{"formula": "kagome Fe3Sn2", "sg": "R-3m", "xc": "rev-vdW-DF2", "mean atomic volume [Å³ per atom]": 15.9}
{"formula": "YNiAl2", "sg": "Cmcm", "xc": "rVV10", "mean atomic volume [Å³ per atom]": 18.0}
{"formula": "gamma-CuI", "sg": "F-43m", "xc": "PET-OMATPES (a learned potential that was trained on r²SCAN), at its own relaxed structure and not DFT's", "mean atomic volume [Å³ per atom]": 27.2, "measured": "volume = 27.74 Å³/atom (diffraction)"}
{"formula": "monoclinic Ba2O18Te3V4", "sg": "C2/c", "xc": "r2SCAN", "mean atomic volume [Å³ per atom]": 15.3, "measured": "volume = 15.09 Å³/atom (293 K, diffraction)"}
{"formula": "tetragonal CeCu2Si2", "sg": "I4/mmm", "xc": "BEEF-vdW", "mean atomic volume [Å³ per atom]": 16.7, "measured": "volume = 16.59 Å³/atom (198 K, diffraction)"}
{"formula": "orthorhombic InNaO6Te2", "sg": "Pbca", "xc": "r²SCAN+rVV10", "mean atomic volume [Å³ per atom]": 14.8, "measured": "volume = 14.96 Å³/atom (298 K, diffraction)"}
{"formula": "HfMo2", "sg": "Fd-3m", "xc": "PET-OMat (a learned potential that was trained on PBE), at its own relaxed structure and not DFT's", "mean atomic volume [Å³ per atom]": 18.1, "measured": "volume = 17.90 Å³/atom (diffraction)"}
{"formula": "orthorhombic K4Nb6O17", "sg": "Pna21", "xc": "PBE", "mean atomic volume [Å³ per atom]": 16.1, "measured": "volume = 15.55 Å³/atom (diffraction)"}
{"formula": "beta-Ge3N4", "sg": "P63/m", "xc": "RPBE", "mean atomic volume [Å³ per atom]": 13.0}
{"formula": "cubic LaOs4Sb12", "sg": "Im-3", "xc": "HSEsol", "mean atomic volume [Å³ per atom]": 23.2}
{"formula": "tetragonal O4SiZr", "sg": "I41/amd", "xc": "vdW-DF2", "mean atomic volume [Å³ per atom]": 11.6, "measured": "volume = 10.90 Å³/atom (diffraction)"}
{"formula": "CsCl-type RhY", "xc": "r²SCAN+D4", "mean atomic volume [Å³ per atom]": 19.7, "measured": "volume = 19.77 Å³/atom (diffraction)"}